{"compound": "AgCu2AsSe4", "space_group": "I-42m", "method": "MACE-MPA-0 (machine-learned potential)", "remark": "without LO-TO splitting", "top optical phonon [cm⁻¹]": 220}
{"compound": "Hg2SnGeP4", "space_group": "I-4", "method": "PET-OMat-S (machine-learned potential)", "remark": "without LO-TO splitting", "top optical phonon [cm⁻¹]": 343}
{"compound": "Ti3Pt", "space_group": "Pm-3n, No. 223", "system": "biaxially strained by -1% in the (111) plane", "method": "PET-OMAD-S (machine-learned potential)", "volume [Å³ per atom]": 15, "experiment": "unstrained Ti3Pt (Pm-3n): volume 15.91 Å³/atom (diffraction)"}
{"compound": "Ta2Hf2MoP5", "space_group": "P-6m2", "method": "PBEsol", "resistivity at 300 K [μΩ cm]": 82}
{"compound": "Sr2CdI6", "space_group": "P-31m", "method": "r2SCAN+D3(BJ)", "energy of formation [eV per atom]": -1.8}
{"compound": "Zr4RuCu", "space_group": "Cmmm, No. 65", "method": "HSE06", "lowest optical phonon at the zone centre (negative if imaginary) [cm⁻¹]": 108.3}
{"compound": "tetragonal PtO", "method": "HSE06", "computed band gap [eV]": 1.0, "experiment": "PtO (phase not stated): band gap 1.3 eV (anodic passive film on the metal)"}
{"compound": "YPt6Sb", "space_group": "P4/mmm, No. 123", "method": "MACE-MPA-0 (machine-learned potential)", "shear modulus (Hill average) [GPa]": 47.35, "Young's modulus (Hill average) [GPa]": 131.5, "elastic constant C11 [GPa]": 268.9, "elastic constant C12 [GPa]": 154.1, "elastic constant C13 [GPa]": 169.6, "elastic constant C33 [GPa]": 250.7}
{"compound": "Li2Ga2Se3S", "space_group": "C2, No. 5", "method": "SevenNet-l3i5+D3(BJ) (machine-learned potential)", "bulk modulus [GPa]": 40}
{"compound": "Nb2Co", "space_group": "I4/mcm, No. 140", "method": "SevenNet-0 (machine-learned potential)", "energy of formation [eV per atom]": -0.2}
{"compound": "TaO2F", "space_group": "Imma, No. 74", "method": "HSE06", "computed smallest direct gap [eV]": 4.126, "experiment": "TaO2F (perovskite-type with empty A site, Pm-3m): band gap 4.1 eV (powder, diffuse reflectance)"}
{"compound": "AsPO4", "space_group": "Cmcm, No. 63", "method": "r2SCAN+D3(BJ)", "mean electron mass [electron masses]": 1.27}
{"compound": "Ir10CoNi", "space_group": "I4/mmm", "method": "vdW-DF2", "density of states within about 0.4 eV of the Fermi level [states/eV per atom]": 1.119, "spin polarisation near the Fermi level [%]": -8.93, "largest spin moment on one atom [μB]": 1.394}
{"compound": "L21 Rh2CuSn", "method": "r2SCAN", "volume [Å³ per atom]": 15, "experiment": "volume 14.51 Å³/atom (diffraction)"}
{"compound": "Mg2Cd2SSe3", "space_group": "P3m1, No. 156", "system": "biaxially strained by +1% in the (11-20) plane", "method": "WC", "computed smallest direct gap [eV]": 1.107}
{"compound": "Hf5ZrGa2N2", "space_group": "Amm2", "method": "PET-MAD-S 1.6 (machine-learned potential)", "energy of formation [eV per atom]": -1.1}